Task: estimate the r2SCAN+U result for Cs4Ni3F10 (Cmce).
Answer: average volume per atom 17.9 Å³/atom
When it is measured, the volume is 18.05 Å³/atom (293 K, diffraction).

Q: What does r2SCAN+rVV10 give for RbKFe2S4 (C2)?
A: The average volume per atom is 25.1 Å³/atom.